{"formula": "HfSiC₂", "sg": "No. 186", "xc": "HSE06@PBE", "computed band gap E_g [eV]": 1.80}
{"formula": "MoW₄CAs₄", "sg": "No. 156", "case": "(112̄0) biaxial strain, ε = -0.75%", "xc": "r2SCAN meta-GGA", "computed band gap E_g [eV]": 0.00}
{"formula": "wurtzite SiGe", "sg": "P63mc", "case": "-2.4% biaxial strain in the (0001) plane", "lab value": "Si0.5Ge0.5 (alloy, amorphous): optical gap 1.43 eV (film, hydrogenated a-Si,Ge:H, about 50 at.% Ge, magnetron sputtered, Tauc plot)", "xc": "HSE06@PBE", "computed band gap E_g [eV]": 0.84}
{"formula": "ordered Ti₀.₅Zr₀.₅O₂", "sg": "No. 166", "lab value": "Ti0.5Zr0.5O2 (alloy, Pbcn): band gap 3.65 eV (diffuse reflectance at room temperature)", "xc": "HSE06 hybrid DFT", "computed band gap E_g [eV]": 3.12}